Calculated properties

| Crystal | Space group | System | observed | Method | Remark | Calculated band gap [eV] |
|---|---|---|---|---|---|---|
| In3Se2S | No. 156 | at a pressure of 3 GPa | - | HSE06+D3(BJ) | - | 1.45 |
| rubidium potassium mercury antimonide (RbKHgSb) | No. 187 | - | - | MS-B86bl | - | 0.00 |
| Rb2GeSe2O8 | No. 166 | - | - | DFT-HSE06 | - | 4.50 |
| Au3AsS3Te | No. 160 | constrained to the Ag3AsS3Te lattice | - | DFT (LDA) | - | 0.00 |
| scandium carbide (Sc4C3) | No. 220 | (110) biaxial strain, ε_∥ = -2.4%, ε_⊥ = 0 | - | DFT-HSE06 | - | 0.84 |
| GaTi2C MAX phase | - | ε_[0001] = -2.4%, uniaxial | - | DFT-r2SCAN | - | 0.00 |
| SrB2PbO6 | R-3 | -1.5% biaxial strain in the (0001) plane | - | r2SCANh | - | 3.56 |
| Ga5AsSb4 | I-4 | +1.5% biaxial strain in the (110) plane, other dimensions held | unstrained GaAs0.2Sb0.8 (alloy, F-43m): band gap = 0.68 eV (polycrystal, 300 K, optical) | DFT-PBEsol | - | 0.00 |
| intermetallic PdPt4Ni3 | No. 139 | (110) plane strained biaxially by +0.5% | - | DFT-HSE06 | - | 0.00 |
| Rh | Fm-3m | +1% biaxial strain in the (110) plane | unstrained Rh (Fm-3m): band gap = 0 eV (a metal, no gap) | DFT-HSE06 | - | 0.00 |
| manganese gallium germanide (Mn5Ga2Ge) | No. 119 | (001) plane strained biaxially by +2% | - | DFT-HSE06 | not the ground state | 0.00 |
| hafnium tin selenide (Hf3SnSe8) | No. 166 | - | - | BEEF-vdW | - | 0.00 |
| magnesium tin nitride (MgSn3N) | No. 221 | - | - | DFT-HSE06 | - | 0.00 |
| Cd4GeSiO8 | P2/m | +2.4% biaxial strain in the (010) plane | - | DFT (LDA) | - | 0.50 |
| SnFeBiSrO6 | No. 146 | - | - | TASK | not the ground state | 2.14 |
| ordered GaTe0.25Se0.25S0.5 | - | ultrathin sheet | - | HSE06+D3(BJ) | - | 2.41 |
| intermetallic YRu3AlSn | No. 194 | (0001) plane strained biaxially by +2.4% | - | DFT-HSE06 | - | 0.00 |
| P | No. 139 | - | P (orthorhombic black phosphorus (A17), Cmce): band gap = 0.35 eV | HSE06+D3(BJ) | - | 0.00 |
| Zr2PbB | R-3m | - | - | DFT-HSE06 | - | 0.00 |
| intermetallic Ir3Cd7 | No. 229 | (111) plane strained biaxially by -0.5% | - | DFT-PBEsol | - | 0.00 |
| Zn2PN3 | Cmc21 | +1% biaxial strain in the (001) plane | unstrained Zn2PN3 (Cmc21): band gap = 4.2 eV (powder, N K-edge X-ray emission and absorption spectroscopy) | DSH | - | 4.53 |
| alpha-Cu2BaSe2 | - | (001) plane strained biaxially by -1.5% | Cu2BaSe2 (Pnma): optical gap = 1.8 eV (roughly, at room temperature, by optical transmission and diffuse reflectance, on a polycrystal) | GW (G0W0 from r2SCAN) | - | 1.13 |
| intermetallic Ti5NbIr6 | No. 71 | constrained to the Ti5NbCo6 lattice | - | DFT-HSE06 | - | 0.00 |
| ordered In0.5Ga0.375Al0.125Sb | No. 115 | - | - | r2SCAN0 | - | 1.24 |
| cesium strontium bromide (CsSrBr3) | No. 127 | - | - | DFT-HSE06 | - | 5.54 |
| Bi3La6PSe2 | No. 12 | - | - | HSE12 | - | 0.00 |
| La3Au3AsP2H3 | R3 | - | - | DFT-HSE06 | - | 0.65 |
| intermetallic CaSn2 | No. 166 | - | - | AM05 | - | 0.00 |
| SiO2 | Fd-3m | +3% uniaxial strain along [111] | unstrained SiO2 (hexagonal, P3121): band gap = 8.9 eV (direct) | DFT-PBEsol | - | 5.25 |
| L21 AlCo2Zr | - | - | - | PBEsol+DMFT | - | 0.00 |
| beryllium oxide (BeO2) | No. 205 | - | - | DFT-r2SCAN | - | 4.71 |
| Fe2ZrSi2 | I4/mmm | - | - | DFT-PBEsol | - | 0.00 |